crystal	symmetry	case	method	result	experiment
ZnGeN2 (zinc germanium dinitride)	R3m	-	PBE	lattice parameter a 3.221 Å; unit-cell edge length c 15.97 Å; D_calc 5.764 g/cm^3; avg. NN distance rNN 1.893 Å; shortest interatomic distance 1.797 Å	-
Fe3Pt2Pd3Ni4	P2/m	substitutional Cu impurity at the Ni site (next to 4 Fe, 2 Ni, 3 Pd and 3 Pt), 25% Cu doping	PBEsol	lattice parameter a 5.263 Å; lattice constant b 3.688 Å; unit-cell edge length c 8.259 Å; mean distance between the dopant and its 12 nearest neighbours 2.625 Å; atomic volume change ΔΩ/Ω0 0.606 %	-
MnP-type NiSi	Pnma	-	PBEsol	lattice parameter a 5.116 Å; lattice constant b 3.354 Å; unit-cell edge length c 5.505 Å; D_calc 6.102 g/cm^3; avg. NN distance rNN 2.265 Å; shortest interatomic distance 2.265 Å	a = 5.18, b = 3.34, c = 5.62 Å (diffraction, on the paper's own axes), density = 5.86 g/cm³ (B31 (MnP type))
antiperovskite Ca3NBi	-	-	PBEsol	lattice parameter a 4.853 Å; D_calc 4.988 g/cm^3; avg. NN distance rNN 2.627 Å; mean separation ⟨d⟩ between bismuth and its 12 closest neighbors 3.431 Å	a = 4.888 Å (powder X-ray diffraction)
Mo2CrN3	P-6m2	-	PBEsol	lattice parameter a 2.799 Å; unit-cell edge length c 8.198 Å	-
1T'-molybdenum(IV) telluride	-	-	r2SCAN+D3(BJ)	lattice parameter a 6.329 Å; lattice constant b 3.500 Å; unit-cell edge length c 13.91 Å; D_calc 7.578 g/cm^3; avg. NN distance rNN 2.733 Å; conventional-cell β 92.95 deg	a = 6.328, b = 3.477 Å (1T' monoclinic, 300 K, monoclinic setting, neutron powder diffraction, on the paper's own axes), density = 7.67 g/cm³ (β, monoclinic)
NiAs-type iron monotelluride	-	-	PBE	lattice parameter a 4.118 Å; unit-cell edge length c 5.063 Å	a = 3.8, c = 5.65 Å (NiAs type)
cubic argentous oxide	Pn-3m	substitutional F impurity at the O site, 12.5% F doping	PBE	lattice parameter a 4.865 Å; mean distance between the dopant and its 4 nearest neighbours 2.261 Å; atomic volume change ΔΩ/Ω0 3.311 %	-
4Hb-tantalum(IV) selenide	-	-	r2SCAN+D3(BJ)	lattice parameter a 3.470 Å; unit-cell edge length c 25.19 Å	a = 3.46, c = 25.188 Å (4Hb)
Cd2ZnSe3	I-4m2	-	PBE	lattice parameter a 4.250 Å; unit-cell edge length c 18.22 Å; D_calc 5.318 g/cm^3; avg. NN distance rNN 2.588 Å; shortest interatomic distance 2.513 Å	-
NbMoS2Se2	P-6m2	-	r2SCAN+rVV10	lattice parameter a 3.325 Å; unit-cell edge length c 12.61 Å	-
Pb2SSe	R-3m	substitutional P impurity at the S site, 14.3% P doping	PBEsol	lattice parameter a 4.238 Å; unit-cell edge length c 20.65 Å; mean distance between the dopant and its 6 nearest neighbours 2.889 Å; atomic volume change ΔΩ/Ω0 -0.717 %	-